Task: estimate the GGA-PBEsol result for cubic magnesium germanide (remark: without LO-TO splitting).
Answer: highest optical phonon frequency at Γ 254 cm^-1

Q: What does GGA-PBEsol give for rock-salt SrTe (space group Fm-3m) (remark: without LO-TO splitting)?
A: The highest optical phonon frequency at Γ is 119 cm^-1.

Task: estimate the GGA-PBEsol result for zinc blende Si0.5Ge0.5 (under biaxial strain of -2.4% in the (001) plane, other dimensions fixed) (remark: without LO-TO splitting).
Answer: highest optical phonon frequency at Γ 432 cm^-1
When Si0.5Ge0.5 (diamond-type random alloy, Fd-3m) is measured, the highest zone-centre phonon is 490 cm⁻¹ (film, 300 K, Raman scattering).

Q: What does PET-OMAD-S (machine-learned potential) give for titanium trialuminide (space group No. 65) (remark: without LO-TO splitting)?
A: The highest optical phonon frequency at Γ is 385 cm^-1.

Q: What does r²SCAN give for β-CuPd (uniaxial [110] strain of +1%) (remark: without LO-TO splitting)?
A: The highest optical phonon frequency at Γ is 217 cm^-1.

Task: estimate the PET-OMAD-S (machine-learned potential) result for half-Heusler InLiSi (remark: without LO-TO splitting).
Answer: highest optical phonon frequency at Γ 286 cm^-1

Q: What does GGA-PBEsol give for fluorite-type strontium chloride (space group No. 225) (pressurized to 4.5 GPa) (remark: without LO-TO splitting)?
A: The highest optical phonon frequency at Γ is 212 cm^-1.

Q: What does WC give for beta-tin (space group No. 141) (under biaxial strain of +2.4% in the (001) plane, other dimensions fixed) (remark: without LO-TO splitting)?
A: The highest optical phonon frequency at Γ is 120 cm^-1.
Measurements on unstrained Sn (β-Sn, I41/amd) find a highest zone-centre phonon of 132.5 cm⁻¹ (Γ5 mode, neutron scattering).